TaV$_{2}$Ge$_{6}$ (tantalum vanadium germanide) [C222, #21], Hf incorporated on the vanadium sublattice, 1 in 8
functional: DFT (r2SCAN)
length of lattice vector a: 4.893 Å
lattice constant b: 8.428 Å
unit cell dimension c: 6.662 Å
mean dopant–neighbour distance over the 10 closest atoms: 2.795 Å
change in average atomic volume: 1.692 %

rock-salt GaN [Fm-3m], Fe substituting for Ga, 1 in 27
functional: DFT (PBEsol)
length of lattice vector a: 4.215 Å
mean dopant–neighbour distance over the 6 closest atoms: 2.045 Å
change in average atomic volume: -0.288 %

Cs2PdCl4 [P4/mmm], Rb substituting for Cs, 25% Rb
functional: hybrid DFT (HSE06)
length of lattice vector a: 7.543 Å
unit cell dimension c: 4.625 Å
mean dopant–neighbour distance over the 8 closest atoms: 3.469 Å
change in average atomic volume: -3.100 %

ordered Ga$_{0.75}$Al$_{0.25}$P$_{0.5}$Sb$_{0.5}$ [P3m1, #156]
functional: DFT (r2SCAN)
length of lattice vector a: 4.091 Å
unit cell dimension c: 13.55 Å

RhNiAl2 [Fm-3m]
functional: DFT (r2SCAN)
length of lattice vector a: 5.864 Å
calculated density: 7.099 g/cm3
mean nearest-neighbour (NN) spacing: 2.539 Å
minimum nearest-neighbour distance: 2.539 Å

6H-CSi [P6$_{3}$mc, #186], Cl incorporated on the C sublattice (site 1 of 3), 1 in 24
functional: DFT (r2SCAN)
length of lattice vector a: 3.103 Å
unit cell dimension c: 15.26 Å
change in average atomic volume: 2.652 %

NSbSr$_{2}$Zn [P2$_{1}$/m, #11], In incorporated on the Zn sublattice, 1 in 8
functional: DFT (r2SCAN)
length of lattice vector a: 7.119 Å
lattice constant b: 4.211 Å
unit cell dimension c: 8.903 Å
mean shortest interatomic distance from the doping site: 2.103 Å
change in average atomic volume: 1.309 %

HfGe$_{2}$ (hafnium germanide) [C2/c, #15], Zr incorporated on the Hf sublattice, 1 in 10
functional: DFT (r2SCAN)
length of lattice vector a: 3.789 Å
lattice constant b: 15.06 Å
unit cell dimension c: 3.750 Å
mean dopant–neighbour distance over the 10 closest atoms: 2.886 Å
change in average atomic volume: 0.240 %

W$_{4}$Ru$_{3}$Co intermetallic [Fmmm, #69]
functional: DFT (r2SCAN)
length of lattice vector a: 5.501 Å
lattice constant b: 5.509 Å
unit cell dimension c: 15.14 Å
calculated density: 15.89 g/cm3
mean nearest-neighbour (NN) spacing: 2.700 Å
average distance from Co to its 12 nearest neighbors: 2.708 Å

YPd$_{4}$Zn$_{8}$ intermetallic [C2/m, #12], Mg incorporated on the Zn sublattice (12-fold site), 1 in 16
functional: DFT (r2SCAN)
length of lattice vector a: 10.26 Å
lattice constant b: 8.707 Å
unit cell dimension c: 5.422 Å
mean dopant–neighbour distance over the 12 closest atoms: 2.860 Å
change in average atomic volume: 1.143 %

As$_{2}$Ga$_{3}$In$_{3}$P$_{4}$ [Pmm2, #25]
functional: DFT (r2SCAN)
length of lattice vector a: 4.047 Å
lattice constant b: 4.055 Å
unit cell dimension c: 17.35 Å

EuIrAl$_{4}$Si$_{2}$ (europium iridium aluminum silicide) [P4/mmm, #123]
functional: DFT (PBEsol)
length of lattice vector a: 4.169 Å
unit cell dimension c: 8.179 Å
lab value: a = 4.194, c = 8.269 Å (295 K, diffraction)